Au1 Bi2 Pd1 Sn6 [P2] by DFT-PBEsol -> lattice constant a 6.558 Å, lattice constant b 6.558 Å, lattice constant c 6.685 Å, density 9.436 g/cm³, mean distance to the nearest neighbour 2.825 Å, β of the conventional cell 118.7 °
In2 O6 Si1 Zn1 [I4/m] by DFT (LDA) -> volume 10.0 Å³/atom
Ge2 Si1 [C2/m], at 4 gigapascals by GFN1-xTB (tight binding) -> volume 22.4 Å³/atom
Zn4S2SeTe [R3m] by Stillinger-Weber (force field) -> bulk modulus 98 GPa
Mo1 Te2, nanosheet by DFT-PBEsol -> calculated smallest direct gap 1.134 eV
ordered ZnS₀.₅Se₀.₅ [P3m1], -4.5% equibiaxial strain in (0001) by MS2 -> hole mass (harmonic mean over directions) 0.356 m_e
Al3 C5 Ta3 [P6₃/mmc] by DFT-PBE (remark: doubtful: it includes the strain energy of another functional's geometry) -> formation energy -0.33 eV/atom
Ga1 In3 Se2 Te2 [P3m1], ε_[112̄0] = +0.8%, uniaxial by SevenNet-l3i5+D3(BJ) (machine-learned potential) -> volume 31.5 Å³/atom
In4 S1 Se2 Te1 [Cm] by PET-OMat-S (machine-learned potential) -> lowest optical phonon at the zone centre (negative if imaginary) -32.49 cm⁻¹
Li1 O3 Ta1 [Cmcm] by SevenNet-0 (machine-learned potential) -> formation energy -2.60 eV/atom; vs expt.: Li1 O3 Ta1 (hexagonal, R3c): formation enthalpy = -1419.2 kJ/mol (298 K)
ZrGeO4 [P4/nbm] by rigid-ion Morse (force field) -> volume 10.4 Å³/atom; vs expt.: ZrGeO4 (I41/a): volume = 10.41 Å³/atom (diffraction)
Gd1 Li1 O8 Pt6 [Pm3̄] by PBE+U -> formation energy -1.33 eV/atom